Computed values

Sr$_2$NbTiO$_6$ [P4/mmm], -0.8% strain applied along the [001] axis by GGA-PBE → volume 13 Å³/atom
Ag$_5$CuSn$_2$ [Pmm2] by MACE-MPA-0 (machine-learned potential) → volume 19 Å³/atom
Cu$_2$InAlO$_4$ [P$\bar{6}$m2], under 6 GPa pressure by MACE-MPA-0 (machine-learned potential) → volume 12 Å³/atom
orthorhombic FeSe [Cmme], under biaxial strain of +1.5% in the (001) plane by rVV10 → volume 20 Å³/atom; vs measured: unstrained FeSe (P4/nmm): volume = 19.66 Å³/atom (295 K, diffraction)
SbB7N8 [Cm], -1.5% uniaxial strain along [010] by GFN1-xTB (tight binding) → volume 11 Å³/atom
Al$_2$ScInN$_4$ [P2/m], +1.6% strain applied along the [001] axis by GGA-PBEsol → volume 10 Å³/atom
NaMgP [P6$_3$mc] by BLYP → volume 26 Å³/atom
zinc-blende SiGe [F-43m], at 2 GPa by GGA-PBEsol → volume 21 Å³/atom
tetragonal WSi$_2$, under biaxial strain of -0.5% in the (100) plane by GGA-PBEsol → volume 13 Å³/atom; vs measured: unstrained WSi2 (I4/mmm): volume = 13.48 Å³/atom (diffraction)
HfZr$_5$N$_6$ [P$\bar{6}$m2], under biaxial strain of +1.2% in the (10$\bar{1}$0) plane by GGA-PBEsol → volume 12 Å³/atom
Ti3IrSi4 [Pm], -0.75% uniaxial strain along [100] by DFT-LDA → volume 14 Å³/atom
SrBaZr2O6 [P4/mmm], -0.75% uniaxial strain along [100] by PET-OMAD-S+D3(BJ) (machine-learned potential) → volume 14 Å³/atom
BaSrTa$_2$O$_6$ [Amm2], +1.6% strain applied along the [100] axis by GGA-PBEsol → volume 13 Å³/atom
Ba$_2$TiSnO$_6$ [Fm$\bar{3}$m], under 8 GPa pressure by GGA-PBEsol → volume 13 Å³/atom
fcc Mo by GGA-PBE → volume 16 Å³/atom; vs measured: Mo (Im-3m): volume = 15.59 Å³/atom (diffraction)
NiCu4 [C2/m], +1.5% biaxial strain in the (001) plane by GGA-PBE → volume 12 Å³/atom
CsLiSnN$_2$ [P$\bar{4}$m2] by GGA-PBEsol → volume 19 Å³/atom
SrFe$_2$ZrO$_6$ [P4/mmm], under 12 GPa pressure by MACE-MPA-0 (machine-learned potential) → volume 11 Å³/atom
ZrTaW$_2$N$_4$ [P2/m], under 2.5 GPa pressure by SevenNet-l3i5 (machine-learned potential) (remark: doubtful: it relaxed to a cell whose proportions differ from the given one's by over 8%) → volume 11 Å³/atom
Pd$_5$NiGe$_3$ [Amm2], under biaxial strain of -1.6% in the (001) plane by r²SCAN → volume 14 Å³/atom
HfTiB$_2$ [Pmc2$_1$], under biaxial strain of -3% in the (001) plane by GGA-PBE → volume 11 Å³/atom
ZrRuN$_2$ [R$\bar{3}$m] by PET-OMat-S (machine-learned potential) → volume 11 Å³/atom
SiSn [P6$_3$/mmc] by GGA-PBEsol → volume 22 Å³/atom
Pt$_6$Au$_5$Zn [P$\bar{6}$m2], under biaxial strain of -0.8% in the (10$\bar{1}$0) plane by GGA-PBEsol → volume 16 Å³/atom